DFT results

| compound | symmetry | functional | remark | formation energy [eV per atom] | expt. |
|---|---|---|---|---|---|
| HfZrSi$_4$ | F222 | PET-OMat-S (machine-learned potential) | - | -0.51 | - |
| Ga$_2$SeS | P$\bar{3}$m1 | MACE-MPA-0 (machine-learned potential) | doubtful: it includes the strain energy of another functional's geometry | -0.61 | - |
| Hf$_2$TaNbN$_4$ | Pmm2 | rVV10 | - | -1.43 | - |
| TaVCSn | Pmm2 | PET-MAD-S 1.6 (machine-learned potential) | - | 0.78 | - |
| AuIn4 | C2/m | PET-OMat-S (machine-learned potential) | - | -0.09 | - |
| ThCoGa$_4$ | Cmcm | PET-OMat-S (machine-learned potential) | - | -0.48 | - |
| MgCd2S2Se | P3m1 | PET-OMat-S (machine-learned potential) | - | -0.86 | - |
| RhCo$_3$ | Pm$\bar{3}$m | DFT (PBE) | - | 0.05 | - |
| ZrNbZn2 | Amm2 | DFT (PBEsol) | doubtful: it includes the strain energy of another functional's geometry | -0.03 | - |
| YPt$_2$PbP | P4/nmm | DFT (PBEsol) | - | -0.65 | - |
| chalcopyrite copper aluminium ditelluride | - | DFT (PBE) | - | -0.35 | - |
| Ge$_2$ScSbTe$_5$ | Cm | PET-OMat-S (machine-learned potential) | - | -0.38 | - |
| ZnSn$_3$Te$_4$ | Pm$\bar{3}$m | DFT (PBE) | - | -0.22 | - |
| Sr2HfNbO6 | P4/mmm | MACE-MPA-0 (machine-learned potential) | - | -3.20 | - |
| RbCuInN2 | P-4m2 | DFT (PBE) | - | 0.49 | - |
| Ru$_3$Ir$_2$Co | C2/m | DFT-LDA | doubtful: it includes the strain energy of another functional's geometry | 0.05 | - |
| ZrV$_6$Pb$_2$O$_{18}$ | P1 | PBE+U | - | -2.33 | - |
| HgCrV$_3$O$_{10}$ | C2/m | PBE+U | - | -2.02 | - |
| Ge2Bi2Te5 | Cm | WC | doubtful: it includes the strain energy of another functional's geometry | -0.10 | Ge2Bi2Te5 (P-3m1): formation enthalpy = -210 kJ/mol (powder, 298 K, EMF of concentration cells) |
| Ti$_2$PtS$_2$Se$_4$ | P3m1 | DFT-LDA | doubtful: it includes the strain energy of another functional's geometry | -1.01 | - |
| YScGaN3 | Cm | DFT (PBEsol) | - | -1.29 | - |
| Fe$_7$Sn$_4$ | P$\bar{6}$m2 | DFT-LDA | doubtful: it includes the strain energy of another functional's geometry | 0.16 | - |
| chalcopyrite CuBS$_2$ | - | PET-OMat-S+D3(BJ) (machine-learned potential) | - | -0.46 | - |
| TaSiC2 | P63mc | AM05 | doubtful: it includes the strain energy of another functional's geometry | 0.13 | - |